Relaxed structures from a DFT study of interstitial Mg in GeSe2 (I-42d)

They can include metastable forms and reference structures, such as a clean host or a free molecule. Learned potentials proposed many of the starting structures, and made any amorphous part.

A periodic cell (Ge16MgSe32, charge -2), relaxed in r2SCAN+rVV10:
49
Lattice="-11.5864 0 0 0 -11.5864 0 -5.7932 -5.7932 9.6418" pbc="T T T"
Ge -11.453 -11.631 0.089
Ge -5.821 -11.622 0.449
Ge -11.262 -5.684 0.353
Mg -2.768 -2.977 0.827
Se -7.666 -2.006 0.847
Se -9.52 -3.967 0.939
Se -4.135 -9.8 1.023
Se -1.408 -7.389 1.04
Se -7.287 -7.31 1.103
Se -10.051 -10.102 1.223
Se -4.743 -4.648 1.292
Se -12.49 -1.442 1.673
Ge -5.67 -8.614 2.309
Ge -11.59 -8.692 2.386
Ge -6.202 -3.012 2.354
Ge -10.953 -3.193 2.868
Se -2.082 -4.466 3.096
Se -4.548 -13.105 3.242
Se -7.165 -10.13 3.441
Se -10.098 -7.239 3.57
Se -4.374 -7.143 3.645
Se -12.962 -10.106 3.705
Se -9.62 -12.873 3.831
Se -7.177 -4.407 3.97
Ge -3.151 -3.039 4.535
Ge -8.572 -8.682 4.708
Ge -2.905 -8.627 4.761
Ge -8.516 -14.41 5.142
Se -13.198 -13.148 5.614
Se -4.353 -10.149 5.875
Se -9.988 -10.053 6.012
Se -7.154 -7.278 5.972
Se -13.083 -7.163 5.988
Se -4.435 -4.284 6.119
Se -10.024 -4.367 6.258
Se -7.053 -13.062 6.457
Ge -14.531 -11.718 6.975
Ge -14.442 -5.656 7.238
Ge -8.579 -11.457 7.319
Ge -8.615 -5.951 7.351
Se -12.943 -10.26 7.931
Se -15.889 -7.193 8.342
Se -12.864 -16.012 8.448
Se -15.875 -12.969 8.422
Se -10.059 -12.991 8.352
Se -7.185 -16.061 8.541
Se -7.125 -10.087 8.63
Se -10.05 -7.301 8.682
Ge -11.776 -11.705 9.364

A periodic cell (Ge16MgSe32, charge -1, atomic moments summing to 0.6 μB), relaxed in r2SCAN+rVV10:
49
Lattice="-11.5864 0 0 0 -11.5864 0 -5.7932 -5.7932 9.6418" pbc="T T T"
Ge -5.835 -11.613 0.43
Ge -11.337 -5.744 0.37
Mg -2.777 -2.961 0.756
Se -9.436 -3.965 0.916
Se -7.678 -1.936 0.949
Se -4.134 -9.852 1.048
Se -1.474 -7.444 1.068
Se -10.027 -10.07 1.195
Se -7.246 -7.317 1.179
Se -4.69 -4.603 1.407
Se -0.978 -1.27 1.488
Ge -11.604 -8.718 2.381
Ge -5.639 -8.651 2.363
Ge -11.081 -3.037 2.419
Ge -6.182 -2.969 2.416
Se -13.189 -4.201 3.144
Se -4.486 -13.076 3.224
Se -7.132 -10.142 3.502
Se -10.096 -7.27 3.55
Se -12.947 -10.151 3.72
Se -4.344 -7.204 3.722
Se -10.057 -13.072 3.931
Se -7.217 -4.41 3.959
Ge -3.089 -2.982 4.598
Ge -8.601 -8.712 4.721
Ge -14.42 -8.662 4.821
Ge -8.649 -14.511 5.111
Se -13.17 -13.098 5.715
Se -10.046 -10.117 5.97
Se -4.301 -10.096 6.015
Se -7.177 -7.306 5.981
Se -12.984 -7.155 5.965
Se -4.402 -4.347 6.083
Se -7.158 -13.037 6.245
Se -10.11 -4.435 6.245
Ge -14.534 -11.725 7.088
Ge -14.387 -5.685 7.197
Ge -8.608 -11.466 7.289
Ge -8.642 -5.972 7.322
Se -12.889 -10.319 8.089
Se -15.899 -7.173 8.279
Se -7.237 -16.008 8.44
Se -15.932 -13.005 8.434
Se -9.987 -13.026 8.421
Se -12.904 -15.996 8.476
Se -7.132 -10.114 8.587
Se -10.078 -7.303 8.665
Ge -11.67 -11.755 9.479
Ge -17.199 -17.293 9.574

A periodic cell (Ge16MgSe32, charge -1, atomic moments summing to 0.7 μB), relaxed in r2SCAN+rVV10:
49
Lattice="-11.5864 0 0 0 -11.5864 0 -5.7932 -5.7932 9.6418" pbc="T T T"
Ge -11.397 -11.565 0.036
Ge -5.911 -0.03 0.051
Se -7.089 -7.3 0.98
Se -10.168 -4.314 1.036
Se -4.355 -10.228 1.174
Se -1.351 -7.305 1.229
Se -4.392 -4.281 1.232
Se -1.364 -1.38 1.151
Se -7.277 -1.495 1.33
Se -10.057 -10.134 1.383
Ge -5.624 -8.572 2.283
Ge -11.697 -3.035 2.273
Ge -11.541 -8.604 2.77
Ge -5.841 -3.015 2.839
Mg -8.629 -11.647 3.155
Se -4.037 -12.89 3.424
Se -9.739 -6.817 3.408
Se -7.631 -4.924 3.39
Se -13.275 -10.296 3.455
Se -4.24 -7.192 3.586
Se -13.095 -4.403 3.578
Se -10.36 -13.438 3.847
Se -6.973 -9.777 3.846
Ge -14.419 -14.378 4.76
Ge -2.904 -8.792 4.773
Ge -8.659 -8.328 4.843
Ge -8.681 -3.357 4.763
Se -7.211 -13.189 5.308
Se -10.064 -10.098 5.558
Se -12.999 -7.303 5.912
Se -4.281 -4.313 5.92
Se -12.987 -13.079 6.145
Se -4.336 -10.092 6.138
Se -7.209 -7.245 6.348
Se -10.118 -4.362 6.34
Ge -8.533 -11.558 6.994
Ge -14.431 -5.806 7.099
Ge -14.473 -11.607 7.247
Ge -8.661 -5.791 7.502
Se -10.118 -12.943 8.22
Se -15.864 -7.231 8.334
Se -13.04 -15.957 8.38
Se -16.012 -13.037 8.356
Se -13.059 -10.147 8.46
Se -7.269 -10.07 8.501
Se -7.159 -15.895 8.615
Se -10.14 -7.275 8.633
Ge -11.435 -11.509 9.545
Ge -5.868 -11.607 9.587

A periodic cell (Ge16MgSe32, charge -2), relaxed in r2SCAN+rVV10:
49
Lattice="-11.5864 0 0 0 -11.5864 0 -5.7932 -5.7932 9.6418" pbc="T T T"
Ge -11.602 -5.821 0.093
Ge -5.796 -5.746 0.243
Se -4.528 -10.134 0.941
Se -1.193 -1.569 0.965
Se -7.425 -1.516 1.044
Se -10.057 -10.187 1.149
Se -7.251 -7.298 1.312
Se -1.384 -7.276 1.32
Se -10.1 -4.423 1.253
Se -4.52 -4.281 1.517
Ge -5.793 -8.808 2.392
Ge -11.512 -2.929 2.4
Ge -11.528 -8.821 2.503
Ge -6.012 -2.72 2.759
Se -3.65 -12.457 3.057
Se -13.189 -10.45 3.237
Se -7.6 -4.538 3.542
Se -7.231 -10.284 3.639
Se -9.954 -7.297 3.559
Se -10.175 -13.081 3.735
Se -4.333 -7.481 3.696
Se -13.053 -4.212 3.661
Ge -14.354 -14.018 4.619
Ge -14.413 -9.043 4.715
Mg -5.443 -12.389 4.875
Ge -8.649 -8.741 4.877
Ge -8.849 -3.118 4.857
Se -4.587 -14.825 5.743
Se -10.155 -10.17 6.025
Se -12.938 -7.818 5.982
Se -12.84 -12.918 6.142
Se -7.222 -7.349 6.134
Se -4.314 -10.332 6.185
Se -10.229 -4.427 6.238
Se -7.479 -13.234 6.269
Ge -14.536 -5.85 6.471
Ge -8.708 -5.899 7.319
Ge -14.384 -11.727 7.435
Ge -8.795 -11.553 7.37
Se -13.117 -16.112 8.069
Se -15.822 -7.25 8.117
Se -7.196 -16.046 8.456
Se -7.235 -10.158 8.459
Se -10.161 -7.314 8.534
Se -15.934 -13.104 8.621
Se -10.165 -12.99 8.617
Se -13.093 -10.173 8.666
Ge -17.12 -5.876 9.448
Ge -11.853 -5.871 9.475

A periodic cell (Ge16MgSe32, charge -2), relaxed in r2SCAN+rVV10 with forces of up to 0.11 eV/Å left:
49
Lattice="-11.5864 0 0 0 -11.5864 0 -5.7932 -5.7932 9.6418" pbc="T T T"
Ge -11.622 -11.587 0.083
Ge -11.472 -5.822 0.07
Ge -5.987 -11.559 0.478
Se -7.703 -1.934 0.769
Se -9.918 -4.151 0.911
Se -1.484 -7.394 1.073
Se -3.92 -9.768 1.256
Se -7.104 -7.29 1.264
Se -4.483 -4.309 1.335
Se -1.387 -1.583 1.313
Se -10.166 -10.232 1.371
Ge -6.196 -2.856 2.279
Ge -11.567 -8.609 2.398
Ge -5.544 -8.613 2.491
Ge -11.361 -3.088 2.48
Mg -2.929 -11.683 2.998
Se -5.146 -12.816 3.577
Se -7.145 -10.069 3.556
Se -10.075 -7.204 3.574
Se -10.083 -13.103 3.733
Se -12.513 -4.665 3.683
Se -7.303 -4.398 3.747
Se -4.382 -7.073 3.873
Se -12.827 -9.902 3.98
Ge -3.082 -3.259 4.05
Ge -8.605 -8.652 4.779
Ge -8.715 -14.567 4.984
Ge -14.509 -8.508 5.03
Se -13.354 -13.025 5.325
Se -4.323 -4.332 5.904
Se -10.03 -10.124 5.98
Se -4.356 -10.14 5.993
Se -7.268 -7.213 6.074
Se -7.263 -13.135 6.216
Se -13.061 -7.184 6.298
Se -10.161 -4.357 6.262
Ge -14.505 -11.806 6.992
Ge -8.656 -11.565 7.279
Ge -14.499 -5.543 7.296
Ge -8.787 -5.906 7.409
Se -13.081 -10.331 8.214
Se -15.921 -13.114 8.363
Se -10.187 -12.972 8.406
Se -15.992 -7.103 8.391
Se -7.29 -15.995 8.519
Se -13.061 -15.814 8.54
Se -7.19 -10.186 8.485
Se -10.233 -7.2 8.663
Ge -11.609 -11.548 9.636

A periodic cell (Ge16MgSe32), relaxed in r2SCAN+rVV10 with forces of up to 0.13 eV/Å left:
49
Lattice="-11.5864 0 0 0 -11.5864 0 -5.7932 -5.7932 9.6418" pbc="T T T"
Ge -11.412 -11.582 0.02
Ge -5.902 -11.603 0.048
Se -7.075 -7.271 0.985
Se -10.219 -4.343 0.977
Se -1.383 -1.412 1.121
Se -4.337 -10.213 1.162
Se -1.391 -7.317 1.232
Se -10.088 -10.104 1.342
Se -4.357 -4.276 1.263
Se -7.258 -1.498 1.33
Ge -5.606 -8.564 2.275
Ge -11.705 -3.044 2.254
Ge -11.551 -8.603 2.767
Ge -5.803 -2.988 2.819
Mg -8.65 -11.599 3.05
Se -9.727 -6.831 3.45
Se -4.051 -12.859 3.469
Se -13.257 -10.302 3.481
Se -7.64 -4.82 3.475
Se -4.236 -7.203 3.603
Se -13.079 -4.384 3.596
Se -10.357 -13.396 3.803
Se -6.957 -9.798 3.826
Ge -14.423 -14.373 4.779
Ge -2.888 -8.79 4.791
Ge -8.605 -8.34 4.848
Ge -8.743 -3.288 4.832
Se -7.298 -13.065 5.538
Se -10.022 -10.168 5.572
Se -12.987 -7.29 5.916
Se -4.288 -4.322 5.913
Se -12.977 -13.08 6.148
Se -4.324 -10.092 6.15
Se -7.188 -7.248 6.363
Se -10.161 -4.361 6.361
Ge -8.66 -11.622 6.975
Ge -14.432 -5.802 7.1
Ge -14.454 -11.603 7.248
Ge -8.665 -5.791 7.49
Se -10.115 -12.967 8.238
Se -7.235 -10.245 8.245
Se -15.848 -7.234 8.344
Se -13.051 -15.953 8.392
Se -15.93 -13.084 8.383
Se -13.021 -10.121 8.426
Se -7.163 -15.904 8.6
Se -10.145 -7.268 8.619
Ge -5.864 -11.71 9.552
Ge -11.443 -11.466 9.569

A periodic cell (Ge16MgSe32, charge +1, atomic moments summing to 0.6 μB), relaxed in r2SCAN+rVV10 with forces of up to 0.12 eV/Å left:
49
Lattice="-11.5864 0 0 0 -11.5864 0 -5.7932 -5.7932 9.6418" pbc="T T T"
Ge -5.836 -11.58 0.036
Ge -11.492 -0.029 0.006
Se -10.17 -4.342 1.044
Se -7.129 -7.244 1.067
Se -4.331 -10.197 1.23
Se -10.082 -10.092 1.231
Se -1.387 -7.267 1.212
Se -4.345 -4.33 1.205
Se -7.244 -1.517 1.238
Se -1.404 -1.416 1.208
Ge -5.624 -8.551 2.317
Ge -11.689 -3.05 2.299
Ge -11.536 -8.614 2.561
Ge -5.794 -3.015 2.622
Mg -8.643 -11.603 2.947
Se -4.174 -12.995 3.543
Se -13.112 -10.153 3.546
Se -9.899 -7.046 3.471
Se -7.514 -4.618 3.472
Se -4.234 -7.151 3.591
Se -13.079 -4.441 3.58
Se -10.366 -13.323 3.83
Se -6.95 -9.859 3.856
Ge -14.46 -8.682 4.814
Ge -8.704 -3.164 4.846
Ge -14.427 -2.886 4.793
Ge -8.656 -8.469 4.869
Se -7.27 -13.001 5.628
Se -10.069 -10.23 5.657
Se -12.984 -7.249 5.996
Se -4.306 -4.348 5.973
Se -13.001 -13.07 6.072
Se -4.297 -10.087 6.086
Se -7.233 -7.26 6.291
Se -10.134 -4.354 6.279
Ge -8.66 -11.623 7.033
Ge -14.451 -11.596 7.218
Ge -14.45 -5.798 7.171
Ge -8.666 -5.781 7.454
Se -10.114 -13.026 8.256
Se -7.219 -10.209 8.268
Se -13.052 -15.939 8.441
Se -15.913 -13.064 8.378
Se -13.01 -10.147 8.412
Se -15.872 -7.257 8.393
Se -7.183 -15.898 8.584
Se -10.098 -7.262 8.623
Ge -5.81 -11.651 9.544
Ge -11.484 -11.545 9.543

A periodic cell (Ge16MgSe32, charge -2), relaxed in r2SCAN+rVV10 with forces of up to 0.11 eV/Å left:
49
Lattice="-11.5864 0 0 0 -11.5864 0 -5.7932 -5.7932 9.6418" pbc="T T T"
Ge -5.899 -0.064 0.046
Ge -11.366 -11.526 0.084
Se -7.06 -7.359 0.846
Se -4.338 -10.244 1.143
Se -10.111 -4.267 1.092
Se -4.491 -4.309 1.195
Se -1.283 -7.306 1.251
Se -7.3 -1.473 1.345
Se -1.354 -1.242 1.27
Se -10.004 -10.142 1.444
Ge -5.622 -8.578 2.217
Ge -11.747 -3.044 2.242
Ge -11.521 -8.613 2.806
Ge -5.919 -3.02 2.863
Mg -8.646 -11.7 3.318
Se -7.579 -5.002 3.327
Se -4.06 -12.922 3.399
Se -9.704 -6.831 3.391
Se -13.307 -10.289 3.473
Se -4.262 -7.164 3.521
Se -13.157 -4.426 3.533
Se -6.95 -9.774 3.794
Se -10.417 -13.515 3.876
Ge -2.853 -14.399 4.744
Ge -2.958 -8.766 4.746
Ge -8.697 -3.449 4.687
Ge -8.623 -8.334 4.827
Se -7.225 -13.309 5.149
Se -9.957 -10.11 5.604
Se -13.044 -7.3 5.906
Se -4.306 -4.309 5.941
Se -13.024 -13.068 6.128
Se -4.393 -10.071 6.114
Se -7.164 -7.274 6.348
Se -10.087 -4.438 6.324
Ge -8.213 -11.396 7.088
Ge -14.451 -5.807 7.109
Ge -14.535 -11.605 7.21
Ge -8.616 -5.826 7.51
Se -10.023 -12.831 8.046
Se -16.165 -12.98 8.261
Se -13.03 -15.981 8.373
Se -15.871 -7.222 8.364
Se -13.137 -10.182 8.473
Se -7.138 -15.889 8.619
Se -10.113 -7.31 8.641
Se -7.403 -9.902 8.983
Ge -11.408 -11.543 9.429
Ge -5.86 -11.501 9.639

A periodic cell (Ge16MgSe32), relaxed in r2SCAN+rVV10 with forces of up to 0.13 eV/Å left:
49
Lattice="-11.5864 0 0 0 -11.5864 0 -5.7932 -5.7932 9.6418" pbc="T T T"
Ge -5.841 -11.608 0.393
Ge -11.451 -5.779 0.394
Mg -2.841 -2.938 0.64
Se -4.129 -9.887 1.082
Se -1.578 -7.507 1.073
Se -9.645 -3.954 1.073
Se -7.632 -1.867 1.06
Se -10.057 -10.081 1.204
Se -7.237 -7.337 1.206
Se -4.646 -4.619 1.422
Se -1.058 -1.224 1.407
Ge -11.655 -8.733 2.382
Ge -5.643 -8.682 2.392
Ge -6.113 -2.979 2.448
Ge -11.169 -2.839 2.434
Se -12.976 -4.28 3.145
Se -4.295 -13.142 3.189
Se -7.146 -10.17 3.515
Se -10.115 -7.29 3.518
Se -12.953 -10.173 3.749
Se -4.353 -7.243 3.762
Se -10.084 -13.012 3.957
Se -7.197 -4.406 3.963
Ge -2.83 -2.916 4.581
Ge -8.631 -8.73 4.705
Ge -14.432 -8.703 4.859
Ge -8.657 -14.513 5.085
Se -13.06 -13.048 5.833
Se -4.198 -4.342 5.861
Se -10.076 -10.111 5.986
Se -4.327 -10.145 6.026
Se -7.205 -7.316 5.957
Se -12.947 -7.234 5.996
Se -7.177 -13.024 6.202
Se -10.13 -4.42 6.203
Ge -14.559 -11.717 7.161
Ge -14.314 -5.705 7.167
Ge -8.633 -11.475 7.275
Ge -8.658 -5.961 7.271
Se -12.965 -10.297 8.226
Se -15.894 -7.143 8.232
Se -7.239 -15.989 8.369
Se -10.024 -13.034 8.393
Se -12.917 -15.971 8.486
Se -15.958 -13.016 8.492
Se -7.15 -10.117 8.559
Se -10.132 -7.281 8.596
Ge -17.196 -17.25 9.509
Ge -11.67 -11.767 9.513

A periodic cell (Ge32MgSe64, charge -2), relaxed in r2SCAN+rVV10:
97
Lattice="0 -11.5864 -9.6418 -11.5864 0 -9.6418 11.5864 0 -9.6418" pbc="T T T"
Se -1.319 -9.983 -25.169
Ge 2.883 -8.691 -24.067
Ge -2.822 -8.553 -24.035
Se -4.246 -10.129 -22.97
Se 1.522 -10.117 -22.78
Se -1.428 -7.144 -22.704
Ge 2.88 -5.845 -21.56
Ge 3.028 -11.511 -21.54
Se -1.44 -10.29 -20.62
Se -7.182 -10.165 -20.6
Se -4.432 -7.249 -20.57
Se 1.409 -7.22 -20.32
Se -1.476 -4.33 -20.284
Se 4.441 -10.216 -20.224
Ge -5.678 -11.581 -19.413
Ge -11.531 -11.496 -19.231
Ge 0.066 -5.751 -19.018
Mg -2.903 -2.903 -18.431
Se -4.34 -10.074 -18.164
Se 7.53 -9.686 -18.186
Se -7.412 -7.423 -18.195
Se 1.37 -10.261 -18.065
Se -10.103 -9.951 -18.146
Se -1.478 -7.335 -18.126
Se 4.456 -7.11 -17.93
Se -4.809 -4.701 -17.946
Se 1.4 -4.24 -17.891
Se -1.15 -1.175 -17.65
Ge -0.098 -8.812 -16.888
Ge -5.868 -8.728 -16.915
Ge 6.021 -8.573 -16.871
Se -2.119 -4.451 -16.229
Ge 0.145 -2.86 -16.193
Se -4.605 -1.539 -16.051
Se 4.486 -10.153 -15.852
Se 1.413 -7.38 -15.763
Se 2.035 -1.138 -15.841
Se -7.307 -10.164 -15.684
Se -4.398 -7.313 -15.691
Se -1.551 -10.209 -15.635
Se -10.093 -7.173 -15.646
Se 4.52 -4.22 -15.611
Se 7.222 -7.104 -15.42
Se -7.388 -4.515 -15.43
Ge -3.179 -3.001 -14.753
Ge 2.944 -8.815 -14.644
Ge 3.101 -2.654 -14.485
Ge -3.007 -8.77 -14.421
Ge -8.844 -3.011 -14.353
Se -1.542 -1.574 -13.679
Se 1.428 -4.191 -13.602
Se 1.501 -10.215 -13.369
Se -1.572 -7.205 -13.354
Se 4.233 -7.247 -13.436
Se -4.505 -4.275 -13.255
Se -7.271 -7.281 -13.157
Se 7.269 -4.243 -13.198
Se -7.321 -1.568 -13.249
Se -4.383 -10.202 -13.097
Se -10.229 -4.41 -13.042
Se 4.487 -1.459 -12.979
Ge 2.704 -5.776 -12.362
Ge -2.831 -0.124 -12.278
Ge -2.974 -5.708 -12.148
Ge -8.678 -0.03 -12.077
Ge 8.632 -5.72 -11.954
Ge 8.672 -0.085 -11.896
Se 1.329 -7.189 -11.054
Se 4.188 -4.425 -11.115
Se -1.455 -4.319 -10.973
Se -4.3 -1.479 -11.002
Se 1.427 -1.461 -10.988
Se -1.403 -10.152 -10.889
Se -4.322 -7.166 -10.862
Se -7.256 -4.344 -10.802
Se -10.091 -1.399 -10.748
Se 7.252 -1.42 -10.551
Ge 5.48 -5.941 -9.858
Ge -0.063 -5.781 -9.701
Ge -0.014 -0.114 -9.706
Ge -5.751 -5.738 -9.609
Ge 5.719 -0.032 -8.946
Se 3.848 -1.988 -8.681
Se 1.462 -4.312 -8.576
Se -1.515 -7.278 -8.512
Se -4.255 -4.262 -8.511
Se -1.452 -1.542 -8.48
Se -7.095 -1.385 -8.502
Ge 5.295 -3.05 -7.282
Ge 0.007 -2.971 -7.264
Ge -5.669 -2.833 -7.258
Ge 0.018 -8.571 -7.233
Se -1.452 -4.385 -6.03
Se -4.222 -1.403 -6.035
Se 1.329 -1.546 -5.917
Ge -2.828 -2.878 -4.805
Se -1.435 -1.443 -3.549

A periodic cell (Ge32MgSe64, charge -1, atomic moments summing to 0.6 μB), relaxed in r2SCAN+rVV10:
97
Lattice="0 -11.5864 -9.6418 -11.5864 0 -9.6418 11.5864 0 -9.6418" pbc="T T T"
Ge 0.003 -8.652 -26.049
Se -1.762 -10.319 -25.349
Ge -3.036 -8.836 -24.084
Se 1.571 -10.162 -23.251
Se -1.531 -7.306 -23.033
Se -4.462 -10.156 -22.716
Ge -8.701 -11.553 -21.632
Se 4.336 -10.22 -20.668
Se -1.42 -10.182 -20.562
Se -4.349 -7.154 -20.635
Se -1.476 -4.387 -20.628
Se 1.467 -7.212 -20.531
Se -7.278 -10.125 -20.39
Ge 0.096 -11.568 -19.372
Ge -0.112 -5.87 -19.385
Ge 0.062 -0.033 -19.154
Ge -5.874 -11.582 -19.139
Ge 5.851 -5.71 -19.071
Se 1.29 -4.402 -18.151
Se 7.144 -10.188 -18.094
Se -4.31 -10.092 -18.14
Se 1.483 -10.1 -18.144
Se -1.472 -7.332 -18.135
Se 4.34 -7.307 -18.142
Se -7.113 -7.167 -18.087
Se -4.322 -4.285 -18.112
Se -1.503 -1.457 -18.084
Se -10.155 -10.143 -17.868
Ge 0.008 -8.721 -16.856
Ge 5.707 -8.745 -16.861
Ge -5.595 -8.544 -16.923
Ge -0.209 -3.051 -16.929
Mg 2.929 -0.065 -16.25
Ge 5.802 -2.955 -16.174
Se 3.81 -4.764 -15.866
Se -9.752 -6.993 -15.764
Se -1.502 -10.19 -15.714
Se 1.49 -7.218 -15.726
Se 4.261 -10.165 -15.637
Se 7.117 -7.335 -15.602
Se -4.206 -7.176 -15.608
Se -1.602 -4.442 -15.637
Se -7.231 -4.313 -15.643
Se -4.343 -1.459 -15.649
Se -6.908 -9.876 -15.409
Se 1.124 -1.772 -15.403
Ge 2.771 -3.311 -14.458
Ge -2.793 -8.686 -14.409
Ge 2.844 -8.688 -14.436
Ge -8.555 -8.414 -14.396
Ge -2.994 -2.954 -14.395
Ge -8.638 -2.843 -14.412
Se 4.269 -1.496 -13.739
Se 7.277 -4.199 -13.459
Se 1.408 -10.14 -13.213
Se -1.395 -7.208 -13.184
Se -10.06 -4.273 -13.171
Se -7.219 -1.395 -13.18
Se -4.204 -10.035 -13.075
Se 4.276 -7.327 -13.133
Se -4.382 -4.409 -13.147
Se -1.582 -1.545 -13.124
Se -7.131 -7.178 -12.989
Se 1.331 -4.411 -12.947
Ge 8.652 -5.738 -12.271
Ge 2.941 -0.074 -12.291
Ge -2.777 -11.545 -11.936
Ge 2.83 -5.912 -11.911
Ge -2.886 -5.818 -11.937
Ge -8.623 -5.679 -11.915
Ge -2.997 -0.044 -11.949
Se 1.479 -1.436 -11.03
Se 4.292 -4.364 -10.85
Se 7.254 -1.422 -10.885
Se -4.35 -7.195 -10.703
Se -1.454 -4.394 -10.706
Se -10.075 -1.446 -10.744
Se -1.4 -10.119 -10.619
Se 1.448 -7.307 -10.598
Se -7.244 -4.282 -10.612
Se -4.38 -1.456 -10.631
Ge 5.86 -5.717 -9.719
Ge 5.745 -0.037 -9.707
Ge -0.03 -5.838 -9.453
Se 4.317 -1.48 -8.481
Se -1.327 -1.387 -8.475
Se 1.471 -4.297 -8.439
Se -1.394 -7.277 -8.197
Se -4.42 -4.272 -8.16
Se -7.172 -1.5 -8.21
Ge 5.788 -2.879 -7.239
Ge 0.087 -2.825 -7.207
Se -3.861 -1.142 -6.167
Se 1.549 -1.39 -6.013
Se -1.306 -4.212 -5.92
Ge -2.753 -2.649 -4.835
Se -1.311 -1.454 -3.364

A periodic cell (Ge16MgSe32, charge -2), relaxed in r2SCAN+rVV10 with forces of up to 0.11 eV/Å left:
49
Lattice="-11.5864 0 0 0 -11.5864 0 -5.7932 -5.7932 9.6418" pbc="T T T"
Ge -11.574 -5.741 0.046
Ge -5.443 -11.467 0.074
Mg -8.198 -8.855 0.666
Se -7.098 -1.379 1.027
Se -1.474 -7.294 1.084
Se -4.371 -4.293 1.063
Se -10.304 -10.374 1.206
Se -7.485 -6.54 1.386
Se -10.175 -4.385 1.389
Se -1.563 -1.439 1.464
Se -3.913 -10.634 1.61
Ge -5.306 -8.568 1.824
Ge -5.763 -2.845 2.335
Ge -11.653 -8.725 2.354
Ge -11.659 -2.931 2.529
Se -7.238 -9.939 3.095
Se -10.154 -7.289 3.47
Se -4.252 -7.224 3.597
Se -7.246 -4.206 3.594
Se -4.308 -13.173 3.727
Se -10.186 -13.021 3.657
Se -12.979 -10.072 3.717
Se -13.031 -4.428 3.74
Ge -8.595 -8.739 4.58
Ge -8.628 -14.361 4.838
Ge -14.442 -8.534 4.889
Ge -3.008 -3.113 4.986
Se -7.184 -7.237 5.747
Se -4.331 -10.174 5.858
Se -10.047 -4.356 5.883
Se -13.102 -13.122 6.012
Se -10.012 -10.08 5.961
Se -7.231 -12.942 6.105
Se -13.108 -7.192 6.236
Se -4.361 -4.477 6.262
Ge -8.644 -5.882 7.042
Ge -14.476 -11.549 7.13
Ge -8.701 -11.525 7.329
Ge -14.513 -5.878 7.822
Se -12.96 -10.03 8.098
Se -10.139 -7.23 8.25
Se -16.365 -7.614 8.327
Se -7.259 -16.081 8.356
Se -15.934 -12.978 8.406
Se -10.268 -13.007 8.405
Se -7.133 -10.063 8.417
Se -12.399 -15.563 8.521
Ge -11.74 -11.465 9.546
Ge -5.985 -6.101 9.549

A periodic cell (Ge32MgSe64, charge -2), relaxed in r2SCAN+rVV10:
97
Lattice="0 -11.5864 -9.6418 -11.5864 0 -9.6418 11.5864 0 -9.6418" pbc="T T T"
Se -1.481 -10.145 -25.406
Ge 2.833 -8.829 -24.118
Se -1.465 -7.19 -23.059
Se -4.339 -10.152 -22.953
Se 1.433 -10.252 -22.872
Ge 2.789 -5.856 -21.755
Ge -2.847 -11.542 -21.741
Se -1.372 -10.013 -20.745
Se -1.439 -4.376 -20.552
Se 4.42 -10.139 -20.53
Se 1.361 -7.288 -20.521
Se -4.289 -7.235 -20.524
Se -7.192 -10.152 -20.401
Ge 5.607 -6.112 -19.4
Ge -0.16 -11.458 -19.286
Ge -5.726 -5.799 -19.289
Ge -0.052 -5.832 -19.294
Ge 0.001 -0.065 -19.299
Ge -5.699 -11.554 -19.212
Se -10.175 -10.175 -18.104
Se 1.392 -10.065 -18.118
Se -7.164 -7.244 -18.082
Se -4.294 -4.353 -18.081
Se 1.396 -4.386 -18.092
Se -1.447 -1.498 -18.079
Se 7.216 -10.221 -18.015
Se -4.288 -10.115 -17.956
Se -1.477 -7.231 -18.024
Se 4.215 -7.283 -17.896
Ge 5.728 -8.785 -16.858
Ge 5.771 -2.978 -16.917
Ge -5.722 -2.898 -16.854
Ge -5.751 -8.653 -16.802
Ge -0.006 -8.663 -16.82
Ge -0.037 -2.958 -16.844
Se -7.211 -10.161 -15.691
Se -10.159 -7.369 -15.675
Se 7.209 -7.312 -15.729
Se 4.308 -4.355 -15.688
Se -4.233 -1.501 -15.673
Se 1.448 -1.489 -15.708
Se 4.293 -10.221 -15.638
Se 1.44 -7.258 -15.573
Se -1.419 -4.385 -15.566
Se -1.465 -9.985 -15.516
Se -4.398 -7.183 -15.526
Se -7.07 -4.329 -15.54
Ge 8.682 -8.712 -14.531
Ge 2.902 -2.884 -14.459
Ge 2.904 -8.731 -14.428
Ge -8.582 -2.874 -14.414
Ge -2.854 -8.514 -14.276
Ge -2.927 -2.996 -14.334
Se 7.314 -4.312 -13.367
Se -4.289 -10.169 -13.301
Se -7.359 -7.311 -13.317
Se 4.407 -7.283 -13.308
Se 1.527 -4.401 -13.295
Se -10.128 -4.34 -13.34
Se -1.448 -1.438 -13.294
Se 4.297 -1.456 -13.201
Se 1.514 -10.156 -13.144
Se -7.139 -1.548 -13.052
Se -1.516 -7.142 -12.973
Se -4.275 -4.366 -13.049
Ge 3.008 -5.812 -12.08
Ge 8.696 -5.791 -12.144
Ge -8.603 -0.034 -11.99
Ge 2.849 -0.045 -11.906
Ge -2.932 -5.806 -11.413
Se -4.776 -7.586 -11.029
Se -1.445 -10.219 -10.871
Se 1.519 -7.187 -10.897
Se 4.475 -4.36 -10.924
Se 7.261 -1.48 -10.895
Se -4.301 -1.406 -10.866
Se -7.352 -4.494 -10.821
Se -10.1 -1.477 -10.838
Se -0.793 -3.976 -10.676
Se 1.317 -1.467 -10.72
Ge 5.821 -0.032 -9.673
Ge 0.369 -5.651 -9.481
Mg -2.291 -3.11 -8.787
Se -1.329 -7.172 -8.636
Se -7.181 -1.495 -8.508
Se 4.397 -1.504 -8.47
Se -4.481 -4.594 -8.441
Se -1.741 -0.713 -8.193
Se 1.917 -4.786 -7.967
Ge 0.547 -2.739 -7.732
Ge -0.052 -8.685 -7.329
Se -1.365 -4.138 -6.431
Se -4.363 -1.517 -6.114
Se 1.657 -1.429 -5.969
Ge -2.787 -2.938 -5.005
Se -1.416 -1.459 -3.743
Ge -2.869 -0.061 -2.477
